First-principles data

DFT-PBE gives Ba2YNbO6 (Fm-3m) (+1% biaxial strain in the (111) plane) (remark: without LO-TO splitting) a maximum zone-center phonon frequency (no LO-TO splitting) of 762 cm⁻¹. In the lab, unstrained Ba2YNbO6 (Fm-3m) shows a highest zone-centre phonon of 806 cm⁻¹ (powder, Raman). DFT-PBEsol gives AgBiO2 (R-3m) (remark: without LO-TO splitting) a maximum zone-center phonon frequency (no LO-TO splitting) of 553 cm⁻¹. PET-OMat-S (machine-learned potential) predicts that hexagonal Ba2AgAuBi2 (P-6m2, No. 187) (remark: without LO-TO splitting) has a maximum zone-center phonon frequency (no LO-TO splitting) of 117 cm⁻¹. PET-MAD-S 1.6 (machine-learned potential) gives Cu2HgSiTe4 (I-4) (remark: without LO-TO splitting) a maximum zone-center phonon frequency (no LO-TO splitting) of 315 cm⁻¹. GFN1-xTB (tight binding) gives zinc-blende gallium(III) arsenide (F-43m, No. 216) (+4.5% uniaxial strain parallel to [110]) (remark: without LO-TO splitting) a maximum zone-center phonon frequency (no LO-TO splitting) of 215 cm⁻¹. Experimentally, unstrained GaAs (F-43m) has a highest zone-centre phonon of 269.1 cm⁻¹ (polycrystal, 295 K, micro-Raman). SevenNet-0 (machine-learned potential) predicts that PtIn2 (Fm-3m) (at 1 GPa) (remark: without LO-TO splitting) has a maximum zone-center phonon frequency (no LO-TO splitting) of 113 cm⁻¹. optB88-vdW predicts that C15 ZrZn2 (Fd-3m, No. 227) (at a pressure of 5 GPa) (remark: without LO-TO splitting) has a maximum zone-center phonon frequency (no LO-TO splitting) of 302 cm⁻¹. PET-OMAD-S+D3(BJ) (machine-learned potential) predicts that hexagonal Al2SeS (P-6m2, No. 187) (lattice parameters set to Ga2SeS values) (remark: without LO-TO splitting) has a maximum zone-center phonon frequency (no LO-TO splitting) of 477 cm⁻¹. PET-OMat-S+D3(BJ) (machine-learned potential) gives cubic lead titanium oxide (Pm-3m, No. 221) (remark: without LO-TO splitting) a maximum zone-center phonon frequency (no LO-TO splitting) of 480 cm⁻¹. Experimentally, PbTiO3 (tetragonal, P4mm) has a highest zone-centre phonon of 794 cm⁻¹ (single crystal, A1(LO3) mode, Raman). Tersoff (force field) gives trigonal Ge5Si (P3m1, No. 156) (under biaxial strain of +1% in the (0001) plane) (remark: without LO-TO splitting) a maximum zone-center phonon frequency (no LO-TO splitting) of 421 cm⁻¹. SevenNet-0+D3(BJ) (machine-learned potential) predicts that γ-InSe (R3m) (-3% uniaxial strain along [0001]) (remark: without LO-TO splitting) has a maximum zone-center phonon frequency (no LO-TO splitting) of 237 cm⁻¹. When unstrained InSe (γ (3R), R3m) is measured, the highest zone-centre phonon is 225 cm⁻¹ (single crystal, A1 nonpolar mode, Raman scattering). PET-OMat-S (machine-learned potential) gives In4Al3P3As4 (R3m) (remark: without LO-TO splitting) a maximum zone-center phonon frequency (no LO-TO splitting) of 433 cm⁻¹.